Calculated properties

Q: What does DFT-PBE give for LiRhBeAl (space group F-43m, cubic)?
A: The computed E_gap is 0.00 eV.

Task: estimate the DFT-HSE06 result for Cs4MgP2 (space group R-3m, rhombohedral).
Answer: computed E_gap 1.16 eV

Task: estimate the DFT-HSE06 result for vacancy-ordered double perovskite Cs2PtCl6 (space group Fm-3m).
Answer: computed E_gap 3.42 eV
Measurements on Cs2PtCl6 (Fm-3m) find an optical gap of 2.16 eV (powder).

Q: What does DFT-r2SCAN give for MgS (space group R3m)?
A: The computed E_gap is 4.14 eV.

Q: What does DFT-HSE06 give for Zr2Pt3AgSb3 (space group Imm2, orthorhombic)?
A: The computed E_gap is 0.91 eV.

Q: What does DFT-HSE06 give for Sr2BiInO6 (space group R-3)?
A: The computed E_gap is 1.93 eV.

Q: What does DFT-r2SCAN give for CaLaBe4Si4 (space group P4/mmm, tetragonal)?
A: The computed E_gap is 0.00 eV.

Task: estimate the DFT-HSE06 result for bismuth thioiodide (space group Pmmn, orthorhombic).
Answer: computed E_gap 1.89 eV
Experimentally, BiSI (Pnma) has an optical gap of 1.64 eV (optical absorption).

Q: What does DFT-HSE06 give for RbLiSn2O3 (space group R-3c, rhombohedral)?
A: The computed E_gap is 2.48 eV.

Task: estimate the G0W0 with spin-orbit coupling result for CdSb2O6 (space group P-31m).
Answer: computed E_gap 4.10 eV
As measured, CdSb2O6 (P-31m) has an optical gap of 3.48 eV (at an unstated temperature, from a diffuse-reflectance Tauc plot, on a powder).

Task: estimate the DFT-HSE06 result for TlAgSe (space group Pnma, orthorhombic).
Answer: computed E_gap 1.07 eV

Q: What does DFT-HSE06 give for praseodymium oxide bromide (space group P4/nmm, tetragonal) (remark: 4f levels left out)?
A: The computed E_gap is 5.54 eV.

Q: What does DFT-r2SCAN give for Tl4BaS3 (space group I4/mcm, tetragonal)?
A: The computed E_gap is 0.92 eV.

Q: What does DFT-r2SCAN give for lithium orthomolybdate (space group P-42m, tetragonal)?
A: The computed E_gap is 4.63 eV.

Q: What does DFT-r2SCAN give for Ba3Sr2Ge3 (space group Fmmm, orthorhombic)?
A: The computed E_gap is 0.00 eV.

Q: What does DFT-PBEsol give for chalcopyrite copper aluminium disulphide (space group I-42d, tetragonal)?
A: The computed E_gap is 1.73 eV.
When it is measured, the band gap is 3.49 eV (chalcopyrite).